Simulation summary

* Cu2PdSc2 (I4/mmm, No. 139): r²SCAN mean atomic volume 16.1 Å³ per atom
* BaF5Rb4 (I4/m, No. 87): r²SCAN mean atomic volume 32.0 Å³ per atom
* La3N11Si6 (P4bm, No. 100): r²SCAN mean atomic volume 12.6 Å³ per atom; vs experiment: volume 12.59 Å³/atom (293 K, diffraction)
* EuK3O8V2 (P21/m, No. 11): r²SCAN mean atomic volume 15.6 Å³ per atom; vs experiment: volume 15.62 Å³/atom (diffraction)
* Ca2In2O5 (Pnma, No. 62): r²SCAN mean atomic volume 14.2 Å³ per atom
* FeIr5 (Cmmm, No. 65): r²SCAN mean atomic volume 13.9 Å³ per atom
* LiNi4O5 (I4/m, No. 87): r2SCAN+U mean atomic volume 8.8 Å³ per atom
* HgO5Zr2 (Cmcm, No. 63): HSE06 mean atomic volume 14.8 Å³ per atom
* CsSc(SO4)2 (P-3m1): r2SCAN+rVV10 mean atomic volume 16.6 Å³ per atom
* LiZr3In4 (P4/mmm): r2SCAN+rVV10 mean atomic volume 20.7 Å³ per atom
* Ag3LiO2 (Ibam, No. 72): r²SCAN mean atomic volume 14.0 Å³ per atom; vs experiment: volume 14.10 Å³/atom (diffraction)
* AlCdSbTe (R3m, No. 160): HSE06+D3 mean atomic volume 30.4 Å³ per atom